orthorhombic ordered VSn<sub>0.5</sub>Si<sub>0.5</sub>H (#25) by PW91 => DOS near E<sub>F</sub> (about ±0.2 eV) 0.469 states/eV per atom
trigonal Ag<sub>6</sub>Co<sub>5</sub>Ni (#156) by PBE => magnetization M 0.8 μB per atom
monoclinic AlCo<sub>3</sub>InO<sub>6</sub> (#8) by PBE+U => lattice constant a 5.720 angstrom, lattice constant b 3.305 angstrom, c 13.89 angstrom, conventional-cell β 97.90 deg
NiMn (Amm2), at 10 GPa by PBEsol => DOS near E<sub>F</sub> (about ±0.4 eV) 1.281 states/eV per atom, maximum local spin moment 1.555 μB
fcc indium by PBE => cell volume per atom 28 Å³/atom; vs expt.: In (I4/mmm): volume = 25.49 Å³/atom (diffraction)
cubic AuCu<sub>2</sub> (#227) by PBE => computed E<sub>g</sub> 0.0 eV
orthorhombic HgSeSnTe (#25) by SCAN => cell volume per atom 29 Å³/atom
FeCuO4, sheet by PBE => DOS near E<sub>F</sub> (about ±0.2 eV) 0.305 states/eV per atom, spin polarisation near the Fermi level 1.93 %, maximum local spin moment 2.184 μB